Simulation summary

DFT (PBEsol) predicts that Pt7Ni (Fm-3m) (+2% biaxial strain in the (001) plane) has a lowest zone-center optical phonon frequency (negative if imaginary) of 74.98 cm⁻¹.
DFT (PBEsol) predicts that Mn2Fe3 (Fmmm) (at 12 GPa) has a lowest zone-center optical phonon frequency (negative if imaginary) of -131.7 cm⁻¹.
r2SCAN meta-GGA predicts that Mg2Cd3S5 (R3m) has a lowest zone-center optical phonon frequency (negative if imaginary) of 31.48 cm⁻¹, a mean electronic dielectric constant ε∞ of 4.707, an orientationally averaged refractive index in the long-wavelength limit of 2.170 and a refractive index difference ne − no of -0.013.
r2SCAN meta-GGA gives zinc-blende ZnS (+2% uniaxial strain along [001]) a lowest zone-center optical phonon frequency (negative if imaginary) of 269.3 cm⁻¹, a mean electronic dielectric constant ε∞ of 5.435, an orientationally averaged refractive index in the long-wavelength limit of 2.331 and a refractive index difference ne − no of 0.021. Experimentally, unstrained ZnS (cubic, F-43m) has a refractive index of 2.35 (at 633 nm, bulk, mean index). Experimentally, unstrained ZnS (wurtzite, P63mc) has a size of the birefringence of 0.02. Experimentally, unstrained ZnS (zincblende, F-43m) has an electronic permittivity of 5.14.
HISS gives Ga3NAs2 (Pmm2) a calculated E_gap of 0.00 eV.
rSCAN predicts that AlSiCN (P3m1) (-1.6% uniaxial strain along [11-20]) has a calculated min. direct gap of 4.793 eV.
r2SCAN meta-GGA gives IrO2 (P42/mnm) a mean atomic volume of 10.6 A^3/atom. When it is measured, the volume is 10.68 Å³/atom (diffraction).
PET-OMat-S (machine-learned potential) gives BeCd4S2Se3 (R3m) a C11 of 11.32 GPa, a C12 of 94.89 GPa, a C13 of 37.12 GPa, a C33 of 100.7 GPa and a C44 of 13.96 GPa.
PET-MAD-S 1.6 (machine-learned potential) predicts that CaCuN (P42/mmc) (remark: without LO-TO splitting) has an ω_max(Γ) of 720 cm⁻¹.
PET-OMAD-S (machine-learned potential) gives TaNbCu3Al3 (P4mm) an incompressibility of 137 GPa.
WC gives TiFeTe (F-43m) a mean atomic volume of 16.6 A^3/atom.
HSE06 hybrid DFT predicts that HfAl7 (Fm-3m) has a heat of formation of -0.15 eV/atom.